DFT results

compound	symmetry	case	functional	remark	result	measured
Y3PtNi2	P4/mmm	-	r²SCAN+rVV10	-	formation energy -0.64 eV per atom	-
RuAuSn4	P4/mmm	-	LDA	-	average DOS within approximately ±0.2 eV of the Fermi level 0.455 states/eV per atom	-
Pd₂LaBaP₂	C2/m, #12	-	MACE-MPA-0 (machine-learned potential)	-	V/N 22.9 Å³/atom	-
Hg7S5SeTe	R3m	-	HSE06	doubtful: it includes the strain energy of another functional's geometry	formation energy -0.02 eV per atom	-
Ag₂Ba₂Se₃	C2/m, #12	-	r2SCAN	-	harmonic average of the effective mass of holes over crystal directions 0.522 m_e	-
AlCuPdRh	F-43m, #216	-	HSE06	without LO-TO splitting	highest optical phonon frequency at Γ 278 1/cm	-
WHfC	P31m, #157	-	PET-OMAD-S (machine-learned potential)	without LO-TO splitting	highest optical phonon frequency at Γ 668 1/cm	-
MoTa₂Ti	Fm-3m, #225	-	HSE06	-	average DOS within approximately ±0.2 eV of the Fermi level 1.206 states/eV per atom; average band velocity magnitude at EF 5.186 10⁵ m/s	-
SiP	Cm, #8	-	PBEsol	-	theoretical band gap 0.25 eV	SiP (Cmc21): band gap 1.71 eV
Ni₂FeMgC	P4/mmm, #123	-1.5% [100] uniaxial strain	PBEsol	-	lattice parameter c 3.713 angstrom; density 6.626 g cm⁻³; avg. NN distance rNN 2.021 angstrom; shortest Mg nearest-neighbour distance 2.630 angstrom; distance from magnesium to the furthest atom in its first coordination sphere 2.660 angstrom; ⟨ε⊥⟩ 0.308 %	-
SnGaCa₂Ba₂	P-1, #2	-	PET-OMAD-S (machine-learned potential)	-	vt (polycrystal) 1.802 km/s; θD from elastic constants 180.6 K	-
Y₂GeSi₂	Immm, #71	-	PBEsol	-	formation energy -0.79 eV per atom	-